DFT results

## AgMo [No. 221]
PBEsol results
electronic DOS in a window of about ±0.2 eV centered on the Fermi energy: 1.340 states/eV per atom
energy per atom referenced to the P21/m structure: 555.0 meV atom⁻¹

## Ba3GeO4 [No. 221]
PBEsol results
ρ: 5.862 g/cm^3
nearest-neighbor distance averaged over all atoms: 2.688 Å
cell parameter a: 5.376 Å
average O-site bond length (6 nearest neighbors): 2.688 Å

## Y2Mn2O7 [Fd-3m]
PBEsol results
cell parameter a: 9.855 Å
ρ: 5.548 g/cm^3
nearest-neighbor distance averaged over all atoms: 1.967 Å
measured: a = 9.912 Å

## AlGa2O6Sc [No. 146], -2.25% (0001) biaxial strain
MS2 results
electron effective mass: 0.38 m₀

## CrNbSe4 [No. 187]
MS2 results
remark: doubtful
electronic DOS in a window of about ±0.2 eV centered on the Fermi energy: 0.487 states/eV per atom

## BO3Y [No. 221]
MACE-MPA-0 (machine-learned potential) results
lowest optical phonon frequency at Γ (imaginary shown as negative): -654.0 1/cm

## CdAl2Se2Te2 [C2]
LAK results
remark: doubtful
electron effective mass: 0.27 m₀

## LuO4Ta [No. 14]
SevenNet-0 (machine-learned potential) results
formation enthalpy: -3.32 eV/atom

## rutile O2Ti, ε_[110] = +4.5%, uniaxial
GFN1-xTB (tight binding) results
strain energy: 12.39 meV atom⁻¹
σ (uniaxial, tension positive): 9.090 GPa

## Se [Pm-3m]
PBEsol results
electronic DOS in a window of about ±0.2 eV centered on the Fermi energy: 0.497 states/eV per atom
average electron speed at the Fermi level: 15.88 10⁵ m/s

## Ni2Cu3 [R-3m], +3% uniaxial strain along [0001]
MACE-MPA-0 (machine-learned potential) results
strain energy: 7.780 meV atom⁻¹
σ (uniaxial, tension positive): 7.162 GPa

## Ag7AuInSb [No. 6]
PBEsol results
formation enthalpy: 0.03 eV/atom

## HfPtSi [No. 216]
HSE06@PBE results
calculated bandgap: 1.50 eV

## NbSi2 [No. 180], at the lattice parameters of MoSi2
MACE-MPA-0 (machine-learned potential) results
bulk elastic modulus: 322 GPa
measured: unstrained NbSi2 (P6222): bulk modulus = 191.5 GPa (single crystal, resonant ultrasound spectroscopy)

## AuS2Sb [No. 156], at p = 2 GPa
MS2 results
mean atomic volume: 24.9 A^3/atom

## wurtzite CdSe, shear strain of +1.5% between the [11-20] and [1-100] directions
PET-OMat-S (machine-learned potential) results
lowest optical phonon frequency at Γ (imaginary shown as negative): 36.98 1/cm

## ordered MgS0.5Se0.5 [No. 156]
PBE results
Voigt–Reuss–Hill shear modulus: 17.62 GPa
aggregate Young's modulus Y (VRH): 47.31 GPa
elastic modulus C11: 75.92 GPa
elastic modulus C12: 41.27 GPa
elastic modulus C13: 35.19 GPa

## TlSe-type In0.5Ga0.5Se [No. 140], -3% (100) biaxial strain
rVV10 results
mean atomic volume: 25.9 A^3/atom

## AlBN2 [No. 156]
r²SCAN+D4 results
remark: doubtful
electronic DOS in a window of about ±0.4 eV centered on the Fermi energy: 0.230 states/eV per atom

## CoPS3 [No. 12]
rev-vdW-DF2 results
ρ: 3.567 g/cm^3
nearest-neighbor distance averaged over all atoms: 2.159 Å
cell parameter a: 5.790 Å
unit-cell parameter b: 9.996 Å
cell parameter along the c axis: 6.282 Å
cell angle beta (conventional cell): 107.7 °
measured: a = 5.897, b = 10.216, c = 6.664 Å (monoclinic layered, single crystal, 250 K, single-crystal neutron diffraction, on the paper's own axes)

## Co3Fe3Ni5Pt [No. 6], ε_[001] = +1.2%, uniaxial
PBEsol results
cell parameter a: 5.022 Å
unit-cell parameter b: 3.489 Å
cell parameter along the c axis: 7.986 Å
ρ: 10.41 g/cm^3
nearest-neighbor distance averaged over all atoms: 2.441 Å
shortest Co–neighbor distance in the first coordination shell: 2.393 Å

## C3Tl4 [No. 166]
PET-OMat-S (machine-learned potential) results
formation enthalpy: 1.55 eV/atom

## rocksalt NdS, ε_[001] = -2.4%, uniaxial
CHGNet 0.3.0 (machine-learned potential) results
strain energy: 5.929 meV atom⁻¹
σ (uniaxial, tension positive): -3.470 GPa

## Ge7Si4Sn [No. 156]
GFN1-xTB (tight binding) results
lowest optical phonon frequency at Γ (imaginary shown as negative): 26.92 1/cm

## ordered Sn0.25Si0.75C [No. 25]
PBE+D3(BJ) results
lowest optical phonon frequency at Γ (imaginary shown as negative): 168.8 1/cm

## MgCdTe2 [P3m1]
PET-OMat-S (machine-learned potential) results
lowest optical phonon frequency at Γ (imaginary shown as negative): 33.97 1/cm

## MgLa6Zn [P4/mmm]
r2SCAN results
mean atomic volume: 32.1 A^3/atom

## La2O3 [P-3m1], +2.4% biaxial strain in the (10-10) plane
PBE results
strain energy: 6.535 meV atom⁻¹
mean biaxial stress (tension positive): 2.527 GPa

## Ga2B2N3Sb [Pmm2]
PBE+D3(BJ) results
electronic DOS in a window of about ±0.2 eV centered on the Fermi energy: 0.128 states/eV per atom

## CsSnI2Br perovskite [P4/mmm]
PBEsol results
lowest optical phonon frequency at Γ (imaginary shown as negative): -54.91 1/cm

## S2W [No. 194], +1.2% (0001) biaxial strain
GW (G0W0@PBE) results
calculated bandgap: 1.40 eV
measured: unstrained S2W (P63/mmc): band gap = 1.35 eV (indirect, bulk)

## Ge2Si [No. 156], +2% strain along [11-20], no Poisson relaxation
PBEsol results
strain energy: 3.930 meV atom⁻¹
σ (uniaxial, tension positive): 2.888 GPa